Computed values

Within optB88-vdW, a nanosheet of HfZr2Se6 is found to have an ionization energy of 5.97 eV.

CdAl2HfO6 in P-3m1 (-1.5% biaxial strain in the (0001) plane) was studied in PBE, where its atomic volume equals 11.3 A^3/atom.

A sheet of SnTe (+1.5% uniaxial strain in its plane, at right angles to a shortest lattice vector, other dimensions held) was studied in GLLB-SC (remark: doubtful: the k-points may have missed a band edge, or a crossing of bands), where its calculated smallest direct gap equals 1.180 eV.

Within SevenNet-0 (machine-learned potential), melilite-type Sr2MgGe2O7 is found to have an E_form of -2.45 eV per atom.

Within PET-OMat-S (machine-learned potential), rhombohedral BeZnSeTe in R3m is found to have an atomic volume of 23.4 A^3/atom.

Within PBE0@PBE, MgCdZn2Te4 in Pm is found to have a calculated smallest direct gap of 2.778 eV.

Within PET-OMat-S (machine-learned potential), hexagonal ScVAlC in P-6m2 (-3% uniaxial strain along [11-20]) is found to have an atomic volume of 14.2 A^3/atom.

Within MACE-MPA-0 (machine-learned potential), monoclinic Sn4PbGe3 in Pm (+0.75% shear strain between [010] and [001]) is found to have an elastic strain energy of 0.047 meV atom⁻¹ and a shear stress of 0.065 GPa.

Within r2SCAN+D3(BJ), monoclinic ordered MoS1.75Se0.25 in Cm (-0.8% biaxial strain in the (100) plane) is found to have an a of 25.52 Å, a cell length b of 3.160 Å, a c lattice constant of 5.470 Å, a theoretical density of 5.296 g/cm3, a ⟨dNN⟩ of 2.404 Å and a minimum first-shell distance around Se of 2.512 Å.

Within PBEsol, paraelectric lithium metatantalate (at 4 GPa) is found to have an atomic volume of 10.3 A^3/atom. As measured, LiTaO3 (R3c) at ambient pressure has a volume of 10.57 Å³/atom (293 K, diffraction).

Within PBE, a nanosheet of zirconium(IV) telluride (ZrTe2) (+1% uniaxial strain along a shortest lattice vector, other dimensions held) is found to have a work function of 4.90 eV.

monoclinic TiSi2N4 in Cc was studied in PET-OMAD-S (machine-learned potential), where its E_form equals -1.18 eV per atom.